DFT results

Task: estimate the r2SCAN result for FeMgMnV [P4/nmm, No. 129] (remark: doubtful).
Answer: volume 15.1 Å³/atom

Q: What does r2SCAN give for Cd3HgS2Se2 [R3m, No. 160] ((11-20) biaxial strain, ε = +1.6%)?
A: The volume is 27.8 Å³/atom.

Q: What does PBEsol give for Y5Mn3Sb8 [R-3m]?
A: The volume is 25.6 Å³/atom.

Task: estimate the PET-OMat-S (machine-learned potential) result for HgIn4P4S [R3m, No. 160].
Answer: volume 26.6 Å³/atom

Task: estimate the HSE06 result for MgScTa [I4mm, No. 107].
Answer: volume 21.0 Å³/atom

Task: estimate the rigid-ion Morse (force field) result for post-perovskite ferric oxide ((010) biaxial strain, ε = -1.2%).
Answer: volume 8.8 Å³/atom
As measured, unstrained Fe2O3 (R-3c) has a volume of 10.06 Å³/atom (diffraction).

Task: estimate the PET-MAD-S 1.6 (machine-learned potential) result for CoYZn4 [F-43m, No. 216] (at p = 2.5 GPa).
Answer: volume 14.9 Å³/atom

Q: What does r2SCAN give for InTe2 [P-3m1, No. 164] ((10-10) biaxial strain, ε = -1%)?
A: The volume is 30.3 Å³/atom.

Q: What does r2SCAN give for Sr2Cu2O5 [Pbam] (-2% uniaxial strain along [001])?
A: The volume is 12.2 Å³/atom.

Task: estimate the MACE-MPA-0 (machine-learned potential) result for GdNi2P2 [I4/mmm, No. 139].
Answer: volume 14.4 Å³/atom

Q: What does PBEsol give for Pb2Se3Sn4Te3 [P2/m, No. 10] (at p = 2 GPa)?
A: The volume is 28.3 Å³/atom.

Task: estimate the SCAN+rVV10 result for C10H12N2 [Cc, No. 9].
Answer: volume 8.3 Å³/atom
Experiment gives C10H12N2 (Cc) a volume of 8.86 Å³/atom (100 K, diffraction).